Compound  Symmetry  Case  lab value  Method  Remark  Result
ordered Cd0.25Zn0.75O  Cm  -  -  GGA-PBEsol  doubtful: the gap is so narrow that the bands may be inverted  harmonic mean of the directional hole effective masses 0.193 m_0
CoAs  P63/mmc  -  CoAs (MnP-type orthorhombic, Pnma): bulk modulus = 123 GPa (high-pressure diffraction)  GGA-PBEsol  -  bulk modulus 185 GPa
silver diphosphide (AgP2)  P2_1/c  shear strain of +3% between the [001] and [010] directions  -  PBE0  -  calculated min. direct gap 2.016 eV
TaWC2  P4/mmm  +1.5% (001) biaxial strain  -  GGA-PBEsol  without LO-TO splitting  highest-frequency Γ mode without LO–TO splitting 636 cm^-1
bismuth metasilicate (Bi2SiO5)  Cmc2_1  shear strain of +3.6% between the [001] and [100] directions  -  PET-OMat-S (machine-learned potential)  -  strain-induced change in total energy 2.411 meV per atom; shearing stress (τ) 1.480 GPa
tin (Sn)  P6_3/mmc  -  Sn (beta-Sn, body-centred tetragonal, I41/amd): highest zone-centre phonon = 125.1 cm⁻¹ (300 K, Raman scattering)  GGA-PBE  without LO-TO splitting  highest-frequency Γ mode without LO–TO splitting 179 cm^-1
SnSi5Ge6  Pm  -  -  GFN1-xTB (tight binding)  -  bulk modulus 74 GPa
zirconium diselenide (ZrSe2)  Pa-3  -  -  LDA  doubtful: it includes the strain energy of another functional's geometry  E_form -1.09 eV per atom
lithium fluoride (LiF)  -  +1% (001) biaxial strain  unstrained LiF (Fm-3m): volume = 8.17 Å³/atom (diffraction)  r²SCAN  -  atomic volume 8.3 Å3/atom
Fe7Co4Ni3  P4/mmm  uniaxial [001] strain of +2%  -  GGA-PBE  -  magnetic moment per atom 1.97 μB per atom
ordered Ge1.5Si1.5N4  Cc  -1% (100) biaxial strain  -  PET-OMAD-S (machine-learned potential)  -  strain-induced change in total energy 2.712 meV per atom; mean biaxial stress (tension positive) -3.791 GPa
Ca3GeS  Pm-3m  -  -  GGA-PBE  -  E_form -0.94 eV per atom
AuIn2Sn2  C2/c  uniaxial [001] strain of +1.2%  -  r²SCAN  -  average DOS within approximately ±0.2 eV of the Fermi level 0.402 states/eV per atom; σ_uniaxial (tensile > 0) 0.323 GPa
CrNiB3  Cmcm  -  -  GGA-PBE  -  magnetic moment per atom 0.00 μB per atom
InBN2  Aem2  -  -  rev-vdW-DF2  -  atomic volume 11.4 Å3/atom
InGaPAs  Pm  +2.4% (100) biaxial strain  -  HSE06@PBE  -  calculated E_g 0.97 eV
PbAlGeH  P3m1  uniaxial [0001] strain of +3%  -  LDA (VWN)  -  average DOS within approximately ±0.2 eV of the Fermi level 0.126 states/eV per atom
glaserite-type K3ScV2O8  -  -  -  r²SCAN  -  largest local magnetic moment (spin contribution) 0.000 μB
lithium cuprate (Li2CuO2)  C2/m  -  Li2CuO2 (Immm): volume = 9.62 Å³/atom (diffraction)  SevenNet-0 (machine-learned potential)  -  atomic volume 10.6 Å3/atom
ordered Mg0.5Zn0.5O  P-6m2  -  -  GGA-PBEsol  -  CBM effective mass 0.24 m_0
SnZnSSe  -  sheet  -  GGA-PBE  doubtful: it relaxed to a cell whose proportions differ from the given one's by over 8%  electron affinity χ 4.52 eV
NaCuO2  P4/mmm  -  -  PBE+D3  -  average DOS within approximately ±0.2 eV of the Fermi level 0.840 states/eV per atom; mean magnitude of the group velocity on the Fermi surface 2.586 10⁵ m/s
TiAs  Fm-3m  -  -  LDA  -  atomic volume 16.4 Å3/atom
KNaPbN2  P-4m2  -  -  GGA-PBEsol  doubtful  average DOS within approximately ±0.2 eV of the Fermi level 0.146 states/eV per atom